Calculated properties

Formula  Space group  Case  Method  Remark  Result  measured
TaRhCo2  P4/mmm, No. 123  -  DFT (PBEsol)  -  ΔE_f -0.37 eV/atom  -
Ga4C  P-43m  -  DFT (PBEsol)  -  mean density of states in a window of roughly ±0.2 eV centred on E_F 0.338 states/eV per atom  -
AgCu2Al  F-43m, No. 216  at 6 GPa  DFT (r2SCAN)  -  cell length a 5.942 Å; ρ 8.293 g/cm³; average distance from each atom to its closest neighbor 2.573 Å; average distance from the Al site to its 8 nearest neighbors 2.573 Å  -
SnZnSeTe  R3m, No. 160  -  PBE+D3(BJ)  -  m_e* 0.33 m_0  -
Co2As  P4/nmm, No. 129  -  DFT (PBEsol)  -  V/N 11.8 A^3/atom  Co2As (P-62m): volume 12.40 Å³/atom (diffraction)
Zn2SeTe  R3m, No. 160  -1.2% biaxial strain in the (0001) plane  DFT (PBEsol)  doubtful  strain perpendicular to the (0001) plane 0.817 %  -
Bi5SbSeTe8  -  two-dimensional (2D) nanosheet, -0.75% uniaxial strain along a shortest lattice vector  DFT (PBEsol)  -  strain energy per atom 0.317 meV atom⁻¹; uniaxial stress (tension positive) -0.425 N/m  -
VRuO4  Cmmm, No. 65  +2% biaxial strain in the (001) plane  DFT (PBE)  -  V/N 10.5 A^3/atom  -
Ni7Au  Fm-3m, No. 225  +3% shear strain between [110] and [001]  DFT (PBEsol)  -  mean density of states in a window of roughly ±0.2 eV centred on E_F 1.673 states/eV per atom; spin polarization P close to the Fermi level -80.30 %; highest spin moment of any atom 0.702 Bohr magnetons; strain energy per atom 4.041 meV atom⁻¹; shear component of the stress tensor 3.866 GPa  -
TaW2MoSe8  Pmm2, No. 25  +1% biaxial strain in the (010) plane  PBE+D3(BJ)  -  V/N 20.5 A^3/atom  -
Ni3GeSi2  Pm, No. 6  +2% uniaxial strain along [001]  DFT (r2SCAN)  doubtful: the k-mesh, or the interpolation on it, may be too coarse  strain energy per atom 1.523 meV atom⁻¹; applied uniaxial stress (σ > 0 for tension) 1.618 GPa  -
WMoTe4  Pmn2_1, No. 31  +1% biaxial strain in the (001) plane  PBE+D3(BJ)  doubtful: the cells may differ in a second way, such as a distortion that only some of them made, so their differences needn't come from the stated change  V/N 24.7 A^3/atom  -